Calculated properties

1. B2 ScPt (space group Pm-3m), (110) surface, 9.2 Å film: rev-vdW-DF2 computed band gap 0.00 eV; vs experiment: bulk ScPt (CsCl type, Pm-3m): band gap = 0 eV (a metal, no gap)
2. SrZnOTe (space group #36), (100) face, 4.2 Å film: HISS computed band gap 3.49 eV
3. LaTaSi3, (11-20) film, about 9 Å thick (on the ordered crystal's own axes), with Ge for the outermost Si: HISS computed band gap 0.00 eV
4. YPtAg (space group #11): HSE06 computed band gap 0.00 eV
5. hexagonal FeGe (space group #191), (10-11) face, 7.7 Å film: PBEsol+DMFT computed band gap 0.00 eV; vs experiment: bulk FeGe (hexagonal kagome (CoSn type), P6/mmm): band gap = 0 eV (metallic, no gap)
6. CoPtCuAl5 (space group #99): HSE06 computed band gap 0.00 eV
7. La4Cu2O (space group #139): HSE06 computed band gap 0.00 eV
8. LaScPtNiZn4 (space group #38): r2SCAN computed band gap 0.00 eV
9. CuAl8 (space group #139): LDA computed band gap 0.00 eV
10. HgSe (space group #8): r2SCAN computed band gap 0.00 eV; vs experiment: HgSe (F-43m): band gap = 0.0 eV (zero-gap material)
11. TaMn4Cd (space group F-43m): HSE06 computed band gap 0.00 eV
12. Na2HgSnSe4 (space group I-4): HSE06 computed band gap 1.99 eV
13. Fr4RbBr5 (space group Immm), (100) surface, 10.2 Å film: HISS computed band gap 5.04 eV
14. Heusler ScPd2Pb, (110) face, 7.0 Å film: HSE06 computed band gap 0.00 eV
15. Ni2AuIn (space group #183), (10-10) face, 14.6 Å film: HSE06 computed band gap 0.00 eV
16. NbP2 (space group #2): HSE06 computed band gap 0.00 eV
17. TaPd5Al4 (space group #123), (110) face, 8.4 Å film: HSE06 computed band gap 0.00 eV
18. HfScMn4Al8 (space group #123): r2SCAN computed band gap 0.00 eV
19. CuCd2InS4 (space group I-42m): HSE06 computed band gap 1.52 eV
20. In5N2P3 (space group Cm), (010) surface, 7.8 Å film: HISS computed band gap 1.94 eV
21. ScIn3GaN5 (space group #44): HISS computed band gap 1.98 eV
22. ScOCl (space group #59), sheet, 3 layers: LDA computed band gap 4.08 eV
23. PdSe2, (11-20) film, about 8 Å thick, with Sn for the outermost Pd: HSE06 computed band gap 0.00 eV
24. CoAgCu (space group #12), (110) face, 10.1 Å film: PBEsol computed band gap 0.00 eV